[PBEsol] SrMg2Ni (space group Cmcm): mean atomic volume = 23.3 A^3/atom
[PBEsol] ordered Sn0.5Ge0.5Se (space group No. 166), +2% strain applied along the [11-20] axis: mean atomic volume = 24.0 A^3/atom
[rev-vdW-DF2] massicot (PbO): mean atomic volume = 19.6 A^3/atom [expt.: volume = 19.30 Å³/atom (diffraction)]
[PBEsol] Y-Sc-Ti-Co compound YScTi4Co2 (space group No. 6): mean atomic volume = 17.1 A^3/atom
[PBEsol] CuHgF5 (space group C2/m): mean atomic volume = 13.7 A^3/atom
[PBEsol] hafnium indium oxide Hf2InO (space group No. 194): mean atomic volume = 16.2 A^3/atom
[HISS] SrLaRu2Ge2 (space group P4mm): mean atomic volume = 22.9 A^3/atom
[r2SCAN] Hf2ZrTi3Ge2Si (space group No. 38): mean atomic volume = 17.6 A^3/atom
[r2SCAN] Ge3Si4C3 (space group No. 160): mean atomic volume = 15.0 A^3/atom
[PBEsol] SnCN2 (space group P63/mmc): mean atomic volume = 16.1 A^3/atom
[vdW-DF] cobalt lithium silicide Co2LiSi (space group No. 225): mean atomic volume = 10.7 A^3/atom
[PET-OMat-S (machine-learned potential)] V-Co compound V11Co (space group No. 71), -1.2% strain applied along the [001] axis: mean atomic volume = 13.1 A^3/atom